BPH2 in P3m1 was studied in r2SCAN+rVV10, where its V/N equals 10.8 A^3/atom.
Within hybrid DFT (HSE06), tetragonal GaZnBS4 in I-4 is found to have a V/N of 18.9 A^3/atom.
Within DFT-PBE, Mo2H3 in P-3m1 is found to have a V/N of 7.8 A^3/atom.
orthorhombic Zn5MgO6 in Cmmm was studied in DFT (r2SCAN), where its V/N equals 12.3 A^3/atom.
LiPdSn2 in Fm-3m was studied in DFT (r2SCAN), where its V/N equals 19.0 A^3/atom.
Rb3Sb2Br9 in P-3m1 was studied in r2SCAN+rVV10, where its V/N equals 35.5 A^3/atom. Measurements on Rb3Sb2Br9 (P-3m1) find a volume of 37.89 Å³/atom (diffraction).
Within r2SCAN+rVV10, CsInBr4 in Pnma is found to have a V/N of 39.4 A^3/atom.
TlBa2Nb3O10 in P4/mmm was studied in DFT (r2SCAN), where its V/N equals 15.3 A^3/atom.
Within r2SCAN+rVV10, rhombohedral Cu4CaAs2 in R-3m is found to have a V/N of 15.6 A^3/atom.
tetragonal UBa2O2I2F4 in I4/mmm was studied in DFT (r2SCAN), where its V/N equals 23.4 A^3/atom.
Within DFT (r2SCAN), SrAlSi in P-6m2 is found to have a V/N of 24.9 A^3/atom.
orthorhombic PdK2P2 in Cmcm was studied in DFT (r2SCAN), where its V/N equals 26.4 A^3/atom. In the lab, it shows a volume of 26.05 Å³/atom (diffraction).